Computed values

compound & symmetry & functional & remark & cell volume per atom [Å³ per atom] & expt. \\
\hline
In$_3$GaTe$_2$SeS & No. 8 & MACE-MPA-0+D3(BJ) (machine-learned potential) & - & 31 & - \\
CoPtCu & No. 156 & EAM (force field) & - & 12 & - \\
NaLiGe$_4$N$_6$ & No. 8 & PET-OMat-S (machine-learned potential) & - & 12 & - \\
Hg$_3$Zn$_2$CdS$_3$Se$_3$ & No. 157 & MACE-MPA-0 (machine-learned potential) & - & 26 & - \\
TiMoS4 & Cm & PBE+D3(BJ) & - & 17 & - \\
IrSbS & No. 31 & DFT (PBE) & - & 20 & IrSbS (Pca21): volume = 18.23 Å³/atom (diffraction) \\
Zn$_4$SO$_3$ & No. 215 & SevenNet-0 (machine-learned potential) & - & 14 & - \\
TaNbW$_2$As$_8$ & No. 8 & DFT (LDA) & - & 17 & - \\
CsRbAg$_2$F$_6$ & No. 97 & PET-MAD-S 1.6 (machine-learned potential) & doubtful & 17 & - \\
Li2AgPb & F-43m & PET-MAD-S 1.6 (machine-learned potential) & - & 19 & volume = 18.61 Å³/atom (diffraction) \\
MgZnSnGeN$_4$ & No. 1 & PET-OMat-S (machine-learned potential) & - & 13 & - \\
ZrHfSi$_2$O$_8$ & No. 65 & DFT (r2SCAN) & - & 10 & - \\
W4SnMo3S16 & P-6m2 & PBE+D3(BJ) & - & 18 & - \\
Zn$_2$SnSiO$_6$ & No. 146 & DFT (PBEsol) & - & 10 & - \\
AgAl & No. 166 & DFT (PBEsol) & - & 16 & - \\
Cu$_2$InGaO$_4$ & No. 164 & DFT (PBEsol) & - & 12 & - \\
Li$_2$AlGaC$_2$ & No. 115 & r²SCAN+D3(BJ) & - & 10 & - \\
In$_2$GaPSb$_2$ & No. 44 & DFT (PBE) & - & 31 & - \\
WS$_3$ & No. 130 & PBE+D3(BJ) & - & 23 & - \\
TiTaSi4 & Amm2 & PET-MAD-S 1.6 (machine-learned potential) & - & 14 & - \\
Cu$_2$ICl & No. 115 & DFT (LDA) & - & 21 & - \\
Cs3P2BrCl8 & C2/m & SevenNet-0 (machine-learned potential) & - & 37 & - \\
Y3AgAu2Mg3 & Amm2 & DFT (PBEsol) & - & 22 & - \\
Ga$_3$Sc$_2$AlP$_5$N & No. 157 & DFT (PBEsol) & - & 20 & - \\